SrRhGa6 (P4/mmm) / MS-PBEl / volume per atom 19.5 Å^3/atom
3R-WS2, -2.4% uniaxial deformation along [1-100] / PET-OMAD-S+D3(BJ) (machine-learned potential) / volume per atom 16.2 Å^3/atom [lab value: unstrained WS2 (R3m): volume = 17.74 Å³/atom (diffraction)]
brownmillerite Sr2In2O5 (Ima2), +2% uniaxial deformation along [001] / PET-OMAD-S (machine-learned potential) / volume per atom 15.6 Å^3/atom [lab value: unstrained Sr2In2O5 (Ima2): volume = 15.46 Å³/atom (diffraction)]
Ga5AlN6 (P3m1) / r2SCAN+D4 / volume per atom 11.1 Å^3/atom
ScAu2Zn (P4/mmm) / DFT-PBEsol / volume per atom 17.1 Å^3/atom
Ga4P3Sb (Amm2) / r2SCAN+D3(BJ)-ATM / volume per atom 22.0 Å^3/atom
LuAl (Pm-3m), -1.6% uniaxial deformation along [001] / DFT-HSE06 / volume per atom 21.7 Å^3/atom
Hf2InC MAX phase, P = 16 GPa / DFT-HSE06 / volume per atom 16.1 Å^3/atom
LaCu2HgSi (I4mm) / HISS / volume per atom 19.4 Å^3/atom
Hf2Ta3VC6 (P-3m1) / SevenNet-l3i5 (machine-learned potential) / volume per atom 11.3 Å^3/atom
CaCuTeF (P4/nmm) / PET-MAD-S 1.6 (machine-learned potential) / volume per atom 19.0 Å^3/atom
PtRh (R-3m) / PET-OMAD-S (machine-learned potential) / volume per atom 14.2 Å^3/atom
In3GaP3Sb (Pmm2) / DFT-r2SCAN / volume per atom 26.3 Å^3/atom
TaVPd2 (P4mm) / DFT-HSE06 / volume per atom 15.2 Å^3/atom
MgHgGe2As4 (I-4) / DFT-PBEsol / volume per atom 24.8 Å^3/atom
W2Nb5 (R-3m) / DFT-HSE06 / volume per atom 17.1 Å^3/atom
Mg3ZnO4 (P-43m), P = 8 GPa / WC / volume per atom 11.4 Å^3/atom
3R-MoSe2 (R3m) / GFN1-xTB (tight binding) (remark: doubtful: it relaxed to a cell whose proportions differ from the given one's by over 8%) / volume per atom 20.2 Å^3/atom
TiVWSi6 (Fmm2) / DFT-r2SCAN / volume per atom 13.3 Å^3/atom
ZrCdCu (P-6m2) / MACE-MPA-0 (machine-learned potential) / volume per atom 18.4 Å^3/atom
Mg5NbO6 (C2/m) / DFT-PBEsol (remark: doubtful: a missing or small moment may come from starting with too little spin, or none) / volume per atom 9.8 Å^3/atom
Cs4KH5 (R-3m) / DFT (LDA) / volume per atom 27.9 Å^3/atom
Zn2SSe (I-42d), biaxially strained by +0.5% in the (110) plane / MACE-MPA-0 (machine-learned potential) / volume per atom 22.1 Å^3/atom
Mg2CdZnS4 (Cm) / DFT-r2SCAN / volume per atom 22.5 Å^3/atom
TiW3 (P4/mmm) / LAK / volume per atom 16.4 Å^3/atom
Ba2ScSbO6 (Fm-3m) / DFT-PBEsol / volume per atom 13.7 Å^3/atom
La3SbBiAs (C2/c), P = 0.5 GPa / GAM / volume per atom 35.2 Å^3/atom
Ag2CuTaTe4 (P-42m) / rev-vdW-DF2 / volume per atom 31.0 Å^3/atom
HfRhPtAu (Pmmm) / PET-OMAD-S (machine-learned potential) / volume per atom 15.8 Å^3/atom
ZrTiPd (P4/nmm) / HSE03 / volume per atom 17.9 Å^3/atom
Ca3SSe2 (Immm) / DFT-r2SCAN / volume per atom 25.1 Å^3/atom
LiZn2ScSe4 (I-42m) / PBEsol0 / volume per atom 23.8 Å^3/atom